GGA-PBEsol predicts that trigonal CuZnO2 in P3m1, #156 has a volume of 11 Å³ per atom.
GGA-PBE predicts that tetragonal Cs2TlBiBr6 in P4/mmm, #123 (P4/mmm configuration, 67% heteroatomic pairs) has a volume of 44 Å³ per atom.
PBE+D3(BJ) predicts that trigonal TiTaTe4 in P-3m1, #164 (uniaxial [11-20] strain of -1.5%) has a volume of 25 Å³ per atom.
PBE+D3(BJ) predicts that monoclinic Cs2Se in P21/c, #14 has a volume of 43 Å³ per atom.
GGA-PBE predicts that scheelite LaNbO4 (at 9 gigapascals) has a volume of 13 Å³ per atom. Experimentally, LaNbO4 (C2/c) at ambient pressure has a volume of 13.95 Å³/atom (diffraction).
r²SCAN predicts that monoclinic Pt3PdGeSi3 in Pm, #6 (uniaxial [010] strain of +1%) has a volume of 15 Å³ per atom.
PET-MAD-S 1.6 (machine-learned potential) gives Cu2NF in P-4m2 a volume of 11 Å³ per atom.
SevenNet-0 (machine-learned potential) predicts that orthorhombic Sr2HfTiO6 in Amm2, #38 (-2.4% equibiaxial strain in (010)) has a volume of 13 Å³ per atom.
GGA-PBEsol gives rock-salt SrSe in Fm-3m (-2.4% uniaxial strain along [001]) a volume of 29 Å³ per atom. In the lab, unstrained SrSe (Fm-3m) shows a volume of 30.23 Å³/atom (diffraction).
PET-MAD-S 1.6 (machine-learned potential) gives hexagonal ordered W0.5Mo0.5Sb in P-6m2, #187 a volume of 20 Å³ per atom.
WC gives hexagonal PtAg in P-6m2, #187 (uniaxial [0001] strain of +2.25%) a volume of 16 Å³ per atom.
TPSS gives hexagonal BaSb2 in P6/mmm, #191 a volume of 36 Å³ per atom. In experiments on BaSb2 (P21/m), the volume is 34.73 Å³/atom (293 K, diffraction).
GGA-PBEsol gives rhombohedral Hf8C5 in R-3m, #166 (+1% equibiaxial strain in (0001)) a volume of 15 Å³ per atom.
GGA-PBE gives trigonal ordered In0.5Ga0.5N in P3m1, #156 (+1.5% equibiaxial strain in (10-10)) a volume of 14 Å³ per atom.
GGA-PBEsol predicts that alpha-NiS in P63/mmc has a volume of 13 Å³ per atom. Experimentally, NiS (P63/mmc) has a volume of 13.60 Å³/atom (diffraction).
GGA-PBEsol gives trigonal GaIn2As3 in P3m1, #156 a volume of 26 Å³ per atom.